{"formula": "trigonal Ga₂ScLu₃Sr₉O₁₈", "sg": "P-3c1, #165", "xc": "PBEsol ΔSCF, scaled to measurement", "estimated lowest 4f→5d absorption energy of Ce³⁺ [eV]": 1.81}
{"formula": "hexagonal InScS₂", "sg": "P6₃/mmc, #194", "xc": "HSE", "E_f [eV per atom]": -1.5}